First-principles data

compound; symmetry; system; theory; remark; result; experiment
ordered Sn0.5Ge0.5S; Cc, #9; -; PET-OMat-S (machine-learned potential); doubtful: it includes the strain energy of another functional's geometry; formation energy -0.4 eV/atom; -
ordered Hf0.25Zr0.75O2; Amm2, #38; -; DFT (PBEsol); -; computed energy gap 4.0 eV; -
TlAsS2; R-3m, #166; -; DFT (PBEsol); -; V/N 22 A^3/atom; TlAsS2 (P21/c): volume 25.73 Å³/atom (diffraction)
2H-WSe2; -; -; PBE+D3(BJ); -; "wavenumber of the lowest-lying optical phonon at the Brillouin zone centre (negative if imaginary) 26.56 1/cm; mean clamped-ion dielectric constant 13.08"; -
Ta2O5; I4/mmm, #139; 2.5 GPa; HSE06@PBE; -; computed smallest direct gap 3.503 eV; Ta2O5 (Amm2) at ambient pressure: band gap 4.0 eV (powder, diffuse reflectance)
NaLiTa2O6; R3; +1.5% uniaxial strain along [0001]; MACE-MPA-0 (machine-learned potential); -; V/N 12 A^3/atom; -
ordered MoS1.5Se0.5; P21/m, #11; -2.4% biaxial strain parallel to (001); DFT-LDA; -; V/N 17 A^3/atom; -
ordered Ta0.5Nb0.5N; Pc, #7; -; DFT (PBEsol); doubtful; electron effective mass m* 0.55 m0; -
AuAg; P63/mmc, #194; -; MACE-MPA-0 (machine-learned potential); -; formation energy 0.2 eV/atom; Ag0.5Au0.5 (alloy, Fm-3m): formation enthalpy -0.95 kcal/mol (solid solution)
Sc3BPb; Pm-3m; -; MACE-MPA-0 (machine-learned potential); -; "G_H 56.52 GPa; VRH-averaged elastic modulus E 131.2 GPa; elastic stiffness coefficient c11 145.3 GPa; elastic stiffness coefficient c12 23.83 GPa; elastic stiffness coefficient c44 53.86 GPa; ν_H 0.160"; -
ZnTe; P63mc, #186; -0.5% axial strain in the [0001] direction; PET-MAD-S 1.6 (machine-learned potential); -; V/N 28 A^3/atom; unstrained ZnTe (F-43m): volume 28.22 Å³/atom (diffraction)
Zr3Si3N8; P-6, #174; in the Ge3Si3N8 lattice; DFT (PBEsol); -; "mean NN distance 1.778 angstrom; mean distance between the zirconium site and the 4 closest atoms 2.026 angstrom"; -
HfSnSi2O8; P2, #3; -; DFT (PBE); -; "lattice constant a 5.323 angstrom; unit-cell edge length b 5.386 angstrom; cell parameter along the c axis 5.324 angstrom; calculated density 5.902 g/cm³; mean NN distance 1.841 angstrom; β (conventional cell) 117.5 deg"; -
Ta2N2PCl; Pc, #7; biaxially strained by +2% in the (010) plane, cell otherwise fixed; DFT (PBE); -; "density of states within about 0.4 eV of the Fermi energy 0.277 states/eV per atom; strain energy 10.69 meV per atom; direction-averaged in-plane stress σ_ip (positive for tension) 5.761 GPa"; -
SnSSe; -; sheet; HSE06 hybrid DFT; doubtful; VBM depth below vacuum 6.9 eV; -
GaAl2N3; Immm, #71; -; DFT-LDA; -; electron effective mass m* 0.38 m0; -
AuGaSSe; Cm; +1% biaxial strain in the (001) plane; r2SCAN+D3(BJ); doubtful; density of states within about 0.2 eV of the Fermi energy 0.091 states/eV per atom; -
HfZrNb2O8; P2/m, #10; -0.8% axial strain in the [001] direction; PET-OMat-S (machine-learned potential); -; V/N 11 A^3/atom; -
ordered Sn0.2Si0.8C; I-4, #82; -; GFN1-xTB (tight binding); -; V/N 12 A^3/atom; -
AlBN2; Pmm2; at 4 GPa; r2SCAN+D3(BJ); -; computed energy gap 3.1 eV; -
Cd2Hg3S3Se2; R3m, #160; -; DFT (PBEsol); -; V/N 27 A^3/atom; -
defect chalcopyrite ZnGa2Te4; I-4, #82; -; DFT-LDA; -; electron effective mass m* 0.33 m0; -
WTi2ReS8; P-6m2; -; r2SCAN meta-GGA; doubtful: the average over energy may be far from the value at the Fermi level itself, and can even change the other way; "density of states within about 0.4 eV of the Fermi energy 0.323 states/eV per atom; spin polarization near the Fermi level 34.45 %"; -
LuAlO3; R-3, #148; -; SevenNet-0 (machine-learned potential); -; V/N 11 A^3/atom; -
WMoS3Se; P3m1, #156; +1.2% biaxial strain parallel to (0001); GFN1-xTB (tight binding); doubtful: it relaxed to a cell whose proportions differ from the given one's by over 8%; electron effective mass m* 0.93 m0; -
ScGaO3; C2/m; -; DFT (PBEsol); -; mean distance between the scandium site and the 6 closest atoms 2.114 angstrom; -
Ca4In2Mn2O11; P4/mmm, #123; -; DFT (PBE); not the ground state; V/N 13 A^3/atom; -
KSbO2S; P4mm; +6.75% shear strain between [001] and [110]; r2SCAN+D3(BJ); doubtful; density of states within about 0.2 eV of the Fermi energy 0.216 states/eV per atom; -
Mg2SSe; R-3m; -; DFT (PBE); -; V/N 19 A^3/atom; -
ordered AlP0.75As0.25; Amm2, #38; -; vdW-DF-C09; doubtful: it includes the strain energy of another functional's geometry; formation energy -0.6 eV/atom; -
1T-PtSe2; P-3m1; -; PBE+D3(BJ); -; "density of states within about 0.2 eV of the Fermi energy 0.238 states/eV per atom; direction-averaged ω_p 2.932 eV; in-plane Drude plasma frequency 3.077 eV; Drude plasma energy ħω_p along the c axis 2.617 eV; bulk resistivity × MFP, directional mean 28.10 10⁻¹⁶ Ω m²; ab-plane ρ × λ 26.64 10⁻¹⁶ Ω m²"; plasma energy 1.09 eV (in the basal plane, 10 K, Drude-Lorentz fit to infrared conductivity), plasma energy 1.09 eV (in the basal plane, at 10 K, from infrared reflectivity, on a single crystal)
LaVS4; P2/m, #10; in the LaVSe4 lattice; DFT-LDA; -; net spin moment 0.3 μB per atom; -